| crystal | space group | lab value | method | remark | formation enthalpy [eV/atom] |
|---|---|---|---|---|---|
| Ag2CdZn3Al2S8 | P1 | - | r2SCAN meta-GGA | - | -0.94 |
| Pd<sub>2</sub>Mo | Cmcm | - | HSE06 hybrid DFT | doubtful: it includes the strain energy of another functional's geometry | -0.11 |
| Ti<sub>4</sub>ScHf<sub>3</sub>P<sub>4</sub> | I4mm | - | DFT-LDA | doubtful: it includes the strain energy of another functional's geometry | -1.25 |
| InGa4P5 | R3m | - | GGA-PBEsol | doubtful: two programs disagree under PBEsol | -0.35 |
| Al4CO4 | Cmc21 | formation enthalpy = -2303 kJ/mol, or -2.652 eV/atom (powder, 298.15 K, vapour pressure measurements) | DFT-LDA | - | -2.49 |
| Au<sub>3</sub>RhMn<sub>4</sub> | I4/mmm | - | GGA-PBEsol | not the ground state | 0.08 |
| ordered Ga<sub>0.4</sub>Al<sub>0.6</sub>Sb | I-4m2 | - | HSE06 hybrid DFT | - | -0.27 |
| CuAu-ordered AISe | - | AgInSe2 (I-42d): formation enthalpy = -241.8 kJ/mol | r2SCAN+D3(BJ)-ATM | - | -0.51 |
| CdHgBe2Te4 | P3m1 | - | SCAN | doubtful: it includes the strain energy of another functional's geometry | -0.28 |
| Y4InAl | P-6m2 | - | DFT-LDA | - | -0.38 |
| PbGaV<sub>4</sub> | P4/mmm | - | r2SCAN meta-GGA | - | -0.01 |
| Tl<sub>2</sub>RbGd<sub>3</sub>S<sub>6</sub> | C2/m | - | HSE06 hybrid DFT | - | -1.76 |
| RhNiCuSn | F-43m | - | r2SCAN meta-GGA | - | -0.20 |
| magnesium hexafluorostannate | Fm-3m | - | r2SCAN meta-GGA | - | -3.17 |
| AgInSn | R-3m | - | AM05 | doubtful: it includes the strain energy of another functional's geometry | 0.05 |
| AlTi<sub>2</sub>Mo | Fm-3m | - | GGA-PBEsol | - | -0.32 |
| ordered Cs<sub>0.5</sub>Rb<sub>1.5</sub>Te<sub>0.75</sub>Se<sub>0.25</sub> | Fmm2 | - | GGA-PBEsol | - | -1.01 |
| Ba3Sr3AsP2Br3 | Cm | - | optB88-vdW | doubtful: it includes the strain energy of another functional's geometry | -1.81 |
| Bi<sub>2</sub>Zn<sub>2</sub>Sr | P-3m1 | - | HSE06 hybrid DFT | - | -0.43 |
| CuRh<sub>2</sub>Zr | Fm-3m | - | r2SCAN-L | - | -0.54 |
| NiAuO<sub>2</sub> | P6<sub>3</sub>/mmc | - | HSE06 hybrid DFT | - | -0.68 |
| Rb2TaNbO6 | Amm2 | - | GGA-PBEsol | - | -2.63 |
| TaZr<sub>3</sub>N<sub>4</sub> | Pmm2 | - | TM | doubtful: it includes the strain energy of another functional's geometry | -1.67 |
| SnLi<sub>2</sub>K<sub>2</sub>Te<sub>4</sub> | Fmm2 | - | GGA-PBEsol | - | -0.78 |
| Lu3GaAlN5 | I4mm | - | r2SCAN meta-GGA | - | -1.34 |
| Sn<sub>2</sub>Rh | Fm-3m | - | r2SCAN+rVV10 | - | -0.45 |
| Al<sub>3</sub>Ru<sub>2</sub>Rh | P4/mmm | - | HSE06 hybrid DFT | doubtful: it includes the strain energy of another functional's geometry | -1.04 |
| AuY | P6<sub>3</sub>/mmc | - | r2SCAN meta-GGA | - | -0.82 |
| YSrNO | P4/mmm | - | TM | - | -2.18 |
| HgAlSc<sub>2</sub> | Fm-3m | - | HSE06 hybrid DFT | - | -0.47 |
| AlCuRu<sub>2</sub> | P4/mmm | - | WC | doubtful: it includes the strain energy of another functional's geometry | -0.10 |
| Mg2ZnCd3Se4Te2 | Cm | - | r2SCAN meta-GGA | - | -0.86 |